Calculated properties

1. Y5SbBi4 in I4/m: DFT-HSE06 calculated bandgap 0.00 eV
2. NH4At in P-43m, (110)-oriented surface, film 9.2 angstroms in thickness: DFT-HSE06 calculated bandgap 3.16 eV
3. Ta-Nb compound Ta2Nb, (10-10)-cut slab, approximately 12 Å thick, {211} in cubic notation, with zirconium replacing the outermost tantalum: PBEsol+DMFT calculated bandgap 0.00 eV
4. RbIF in Fmmm: DFT-r2SCAN calculated bandgap 1.71 eV
5. gallium aluminum nitride GaAl4N5 in I4/m, (110)-oriented surface, film 13.7 angstroms in thickness: r²SCAN+D4 calculated bandgap 2.98 eV
6. Ac4Cd4AsP3O4 in I4mm: DFT-HSE06 calculated bandgap 1.95 eV
7. antipolar orthorhombic zirconia, (010)-oriented surface, film 10.0 angstroms in thickness: DFT-HSE06 calculated bandgap 5.15 eV [lab value: ZrO2 (phase not stated): band gap = 5.8 eV (gate oxide)]
8. ZrTiSe2Te2 in Pm, sheet, 2 layers: HISS calculated bandgap 0.00 eV
9. Ca-Y-Au compound Ca2YAu3 in Cmmm: DFT-PBEsol calculated bandgap 0.00 eV
10. La-Au-Cu compound LaAuCu2 in R3m: DFT-HSE06 calculated bandgap 0.00 eV
11. ZnAlNO in Pca21, (100)-oriented surface, film 11.0 angstroms in thickness: DFT-HSE06 calculated bandgap 3.01 eV
12. AuAgIn, (001) film, about 9 Å thick, with Sn for the outermost Au: DFT-HSE06 calculated bandgap 0.00 eV
13. Ta-Mn compound TaMn, (110)-cut slab, ~13 Å thick, outermost Mn replaced by Co: HSE12 calculated bandgap 0.00 eV
14. PtTeSeS3 in P-1: B1WC calculated bandgap 0.85 eV
15. alpha-zirconium nitride chloride in Pmmn, 2D form, thickness 1 layer: GW (G₀W₀@r²SCAN) calculated bandgap 3.44 eV [lab value: bulk ZrNCl (R-3m): band gap = 3.0 eV]
16. barium tantalum arsenide Ba2TaAs3 in Cmcm: DFT-HSE06 calculated bandgap 0.00 eV
17. La-Zn compound LaZn4 in Cmcm, (110)-oriented surface, film 21.3 angstroms in thickness: DFT-PBEsol calculated bandgap 0.00 eV
18. Cr-Al compound CrAl2, (001)-cut slab, with a thickness of about 12 Å: DFT-PBEsol calculated bandgap 0.00 eV
19. CaNiO3 in I4/mcm, (100) surface, 7.6 Å film: HSEsol calculated bandgap 0.00 eV
20. sodium beryllium antimonide NaBeSb in P4/nmm: DD-RSH-CAM calculated bandgap 0.98 eV
21. La-Rh-Ga compound LaRhGa in P4/nmm, (100)-oriented surface, film 4.3 angstroms in thickness: r²SCAN+D3(BJ)+SOC calculated bandgap 0.00 eV
22. rhombohedral arsenic, 2D form, thickness 1 layer: evGW0@r²SCAN calculated bandgap 3.18 eV [lab value: bulk As (grey amorphous): band gap = 1.2 eV (300 K)]
23. Mo-Rh-Co compound MoRh2Co in I4/mmm, (100)-oriented surface, film 3.8 angstroms in thickness: DFT-PBEsol calculated bandgap 0.00 eV
24. SrLa2 in P-3m1, (10-11) surface, 9.3 Å film: r²SCAN+D4 calculated bandgap 0.00 eV
25. germanium monosulfide in P3m1, 2D form, layer count 3: rVV10 (remark: doubtful) calculated bandgap 0.39 eV [lab value: GeS (Pnma): band gap = 1.6 eV (nanostructure, 60 layers, absorption edge)]
26. ZrAg4, (001) film, about 14 Å thick ({110} on the underlying cubic axes), with Cu for the outermost Ag: HSE12+SOC calculated bandgap 0.00 eV
27. strontium gold copper germanide SrAuCuGe2 in I-4m2: DFT-HSE06 calculated bandgap 0.00 eV
28. YLuO3 in Pnma: HSEsol calculated bandgap 6.06 eV
29. Ta-Mo compound Ta2Mo3 in P4/mmm, (110)-oriented surface, film 4.5 angstroms in thickness: DFT (LDA) calculated bandgap 0.00 eV
30. Sb2ScBiSe3Te3 in Pm: r²SCAN+D3(BJ) calculated bandgap 0.81 eV
31. SrAs2O6 in P63/mcm: HSE03 calculated bandgap 5.43 eV
32. Sc-Fe-Ru-Pd compound Sc8FeRu3Pd4 in I4/mmm: TM calculated bandgap 0.00 eV